First-principles data

* cubic PtSiZr [F-43m], (001) in-plane biaxial strain of -1%: DFT-LDA volume 18.3 Å³/atom [experimental value: unstrained PtSiZr (Pnma): volume = 16.17 Å³/atom (295 K, diffraction)]
* ε-Au3In, +2.4% axial strain in the [100] direction: GGA-PBEsol volume 17.9 Å³/atom [experimental value: unstrained Au3In (Pmmn): volume = 17.98 Å³/atom (diffraction)]
* Na2In2GeS6 [Cc], +0.75% uniaxial strain along [100]: PET-OMAD-S (machine-learned potential) volume 25.3 Å³/atom [experimental value: unstrained Na2In2GeS6 (Cc): volume = 25.07 Å³/atom (293 K, diffraction)]
* monoclinic ordered TiSi0.5Ge1.5 [C2], +1% axial strain in the [001] direction: PET-MAD-S 1.6 (machine-learned potential) volume 15.4 Å³/atom
* CoPt2Al2 [Imm2]: MACE-MPA-0 (machine-learned potential) volume 14.0 Å³/atom
* orthorhombic MoSi6W2 [C222], -0.5% axial strain in the [001] direction: GGA-PBEsol volume 13.3 Å³/atom
* rhombohedral MoN2Ti [R-3m], pressure: 3 GPa: PET-OMAD-S (machine-learned potential) volume 9.5 Å³/atom
* tetragonal B4GdOs4 [P4_2/n]: PBE+U volume 12.8 Å³/atom
* tetragonal ordered Sr0.5Ca0.5HfO3 [P4/mmm]: GGA-PBEsol volume 13.6 Å³/atom
* Ge7Sn5 [R3]: GFN1-xTB (tight binding) volume 27.0 Å³/atom
* hexagonal ordered In0.5Ga0.5Se [P-6m2]: PBE+D3(BJ) volume 26.9 Å³/atom
* hexagonal O2Si [P6_422], +1% axial strain in the [11-20] direction: r²SCAN volume 13.7 Å³/atom [experimental value: unstrained O2Si (P6222): volume = 13.23 Å³/atom (diffraction)]
* tetragonal P2Zn3, -1% axial strain in the [110] direction: MACE-MPA-0+D3(BJ) (machine-learned potential) volume 18.0 Å³/atom [experimental value: unstrained P2Zn3 (P42/nmc): volume = 18.59 Å³/atom (diffraction)]
* orthorhombic AgNiW2 [Pmmm]: EAM (force field) volume 15.9 Å³/atom
* tetragonal BInSb2 [P-4m2], -1.5% axial strain in the [001] direction: r²SCAN volume 25.8 Å³/atom
* tetragonal OSn, input geometry: Cmca, form 2: r2SCAN+rVV10 volume 17.2 Å³/atom [experimental value: volume = 17.48 Å³/atom (diffraction)]